First-principles data

An atomically thin sheet of InS (cell parameters taken from InSe) was studied in r2SCAN, where its electron affinity equals 3.73 eV. Within PBEsol, GeSi3O8 (Cmmm) is found to have a lattice parameter a of 5.991 angstrom, a b of 6.037 angstrom, a c lattice constant of 5.468 angstrom, a calculated density of 4.784 g/cm3, an average distance from each atom to its closest neighbor of 1.781 angstrom and a minimum first-shell coordination distance d_min of Ge of 1.859 angstrom. TaW2Mo (P2/m) (-2% uniaxial strain along [010]) was studied in SevenNet-0 (machine-learned potential), where its E(ε) − E(0) equals 3.456 meV atom⁻¹ and its uniaxial stress (+ tensile, − compressive) equals -3.374 GPa. hexagonal LaGa2 (P6/mmm) was studied in PBEsol, where its ΔEf equals -0.73 eV/atom. Experiment gives it a formation enthalpy of -207 kJ/mol (298.15 K, liquid gallium solution calorimetry). Within PBE, orthorhombic In2O3 (Pbcn) (-1.5% biaxial strain in (100), no Poisson relaxation) is found to have an average electron effective mass of 0.14 m_e. Measurements on unstrained In2O3 (Ia-3) find an electron mass of 0.3 m_e (density-of-states). orthorhombic ordered Ba0.5Sr0.5Hf0.5Ti0.5O3 (Pmmm) ((001) biaxial strain, ε = -0.5%) was studied in PBE, where its E(ε) − E(0) equals 0.811 meV atom⁻¹ and its average in-plane stress (σxx + σyy)/2 (tensile > 0) equals -1.689 GPa. orthorhombic TaNb5N6 (Imm2) (ε_[001] = -1%, uniaxial) was studied in PBEsol, where its DOS within ~0.4 eV of EF equals 0.145 states/eV per atom, its E(ε) − E(0) equals 1.765 meV atom⁻¹ and its uniaxial stress (+ tensile, − compressive) equals -5.175 GPa. tetragonal Fe6AlAsN2 (I-42m) was studied in HSE06, where its calculated VBM–CBM gap equals 0.00 eV. tetragonal Tl2LiBiCl6 (P4/mmm) was studied in r2SCAN, where its calculated Eg (direct) equals 1.908 eV. cubic ordered Ta0.5Nb0.5Co2 (F-43m) (FM ordering) was studied in SCAN, where its magnetization M equals 0.99 μB per atom. tetragonal NbWO5 (I4mm) (at a pressure of 1.5 GPa) was studied in PBE, where its DOS within ~0.2 eV of EF equals 0.274 states/eV per atom. Within r2SCAN, VWO5 (I4mm) is found to have a ΔEf of -2.25 eV/atom. K2SnGeI6 (Pm) was studied in PBEsol, where its calculated VBM–CBM gap equals 1.39 eV. Within PBE, rock-salt RbCl (Fm-3m) (at 0.5 GPa) (remark: without LO-TO splitting) is found to have a maximum zone-center phonon frequency (no LO-TO splitting) of 111 cm-1. In experiments on RbCl (Fm-3m), the highest zone-centre phonon is 118 cm⁻¹ (film, far-infrared transmission). Within PBE+rVV10L, orthorhombic InAs (Immm) is found to have a ΔEf of -0.05 eV/atom. Measurements on InAs (F-43m) find a formation enthalpy of -58.601 kJ/mol (298 K). AlB2-type YB2 was studied in PET-MAD-S 1.6 (machine-learned potential) (remark: without LO-TO splitting), where its maximum zone-center phonon frequency (no LO-TO splitting) equals 584 cm-1.